{"formula": "MgZrRuAu", "sg": "P4mm", "xc": "rSCAN", "mean density of states in a window of roughly ±0.2 eV centred on EF [states/eV per atom]": 0.488, "average vF [10⁵ m/s]": 4.828}
{"formula": "LaTiCu₂Ga", "sg": "I-4m2", "xc": "r²SCAN+SOC", "formation energy [eV per atom]": -0.27}
{"formula": "TiCo2Si", "sg": "Fm-3m", "xc": "MACE-MPA-0 (machine-learned potential)", "volume per atom [Å³/atom]": 11.6}
{"formula": "LaGeNO₂", "sg": "Imma", "xc": "MACE-MPA-0 (machine-learned potential)", "volume per atom [Å³/atom]": 12.1}
{"formula": "Hg4S3Te", "sg": "R3m", "xc": "vdW-DF2", "theoretical band gap [eV]": 0.00}
{"formula": "Pd₃In", "sg": "Pm-3m", "case": "uniaxially strained by -0.8% along [110]", "xc": "WC", "softest optical mode frequency at q = 0 (negative if unstable) [cm^-1]": 121.7}
{"formula": "B2 CoGa", "sg": "Pm-3m", "case": "pressure: 9 GPa", "xc": "DFT-PBEsol", "K0 [GPa]": 243}
{"formula": "Li₂ZnBr₄", "sg": "I-4", "xc": "DFT-r2SCAN", "remark": "doubtful", "reciprocal of the direction-averaged inverse hole effective mass [m0]": 1.139}
{"formula": "SrCaSnO₄", "sg": "Pmc2₁", "xc": "PBEsol+D3(BJ)", "formation energy [eV per atom]": -2.68}
{"formula": "wurtzite ZnO", "case": "-1% equibiaxial strain in (10-10)", "xc": "DFT-HSE06", "softest optical mode frequency at q = 0 (negative if unstable) [cm^-1]": 97.56}
{"formula": "In₃GaSbAs₃", "sg": "Amm2", "case": "+2.4% equibiaxial strain in (100)", "xc": "DFT-PBEsol", "volume per atom [Å³/atom]": 29.2}
{"formula": "Mg₄PtCuGe₂", "sg": "P-6m2", "xc": "BEEF-vdW", "volume per atom [Å³/atom]": 18.4}
{"formula": "NbTaW₂Mo₄", "sg": "P4/mmm", "xc": "PET-MAD-S 1.6 (machine-learned potential)", "formation energy [eV per atom]": -0.11}
{"formula": "NbFeCoSi", "sg": "F-43m", "xc": "DFT-HSE06", "maximum spin magnetic moment on a single atom [μB]": 1.406}
{"formula": "ε-FeSi", "sg": "P2₁3", "xc": "DFT-PBEsol", "remark": "without LO-TO splitting", "highest Γ-point phonon frequency [cm^-1]": 480, "lab value": "highest zone-centre phonon = 454 cm⁻¹ (cubic B20, single crystal, 4 K, far-infrared reflectivity)"}
{"formula": "Li₄Mg₂ZnCdAs₄", "sg": "I-42m", "xc": "MACE-MPA-0 (machine-learned potential)", "GH [GPa]": 31.09, "VRH-averaged elastic modulus E [GPa]": 78.60, "maximum zone-centre phonon frequency ω_max of the modelled cell [cm^-1]": 338.9, "excess enthalpy over a mechanical mixture of P-4m2 Li₂MgZnAs₂ and P-4m2 Li₂MgCdAs₂ [meV atom⁻¹]": -0.413, "Voigt-Reuss-Hill Poisson ratio ν_VRH": 0.264, "polycrystalline longitudinal sound velocity [km/s]": 5.004}
{"formula": "Ti3TaIn2", "sg": "P4/mmm", "case": "at 7.5 GPa", "xc": "SCAN+rVV10", "mean density of states in a window of roughly ±0.2 eV centred on EF [states/eV per atom]": 0.594}
{"formula": "δ′-Ti₂N", "sg": "I4₁/amd", "case": "biaxially strained by -3% in the (100) plane, cell otherwise fixed", "xc": "PET-OMAD-S (machine-learned potential)", "remark": "without LO-TO splitting", "highest Γ-point phonon frequency [cm^-1]": 744}
{"formula": "MgZnSe₂", "sg": "R3m", "xc": "DFT-PBEsol", "K0 [GPa]": 55}
{"formula": "CsPbSb", "sg": "R3m", "xc": "DFT (LDA)", "reciprocal of the direction-averaged inverse hole effective mass [m0]": 0.211, "GH [GPa]": 11.22, "VRH-averaged elastic modulus E [GPa]": 29.20, "elastic modulus C11 [GPa]": 38.22, "elastic modulus C12 [GPa]": 20.03}
{"formula": "Ba₂SeH₂", "sg": "I4/mmm", "xc": "PET-OMat-S+D3(BJ) (machine-learned potential)", "K0 [GPa]": 36}
{"formula": "CsScCdI6", "sg": "P312", "xc": "DFT-PBEsol", "theoretical smallest direct gap [eV]": 2.082}
{"formula": "Cd₂Zn₄SeS₅", "sg": "P1", "case": "uniaxially strained by +2% along [001]", "xc": "DD-RSH-CAM", "theoretical band gap [eV]": 3.17}
{"formula": "Cd₂SnGeP₄", "sg": "I-4", "case": "+2.4% equibiaxial strain in (100)", "xc": "OFR2", "strain energy [meV atom⁻¹]": 7.610, "average in-plane stress (tensile positive) [GPa]": 2.088}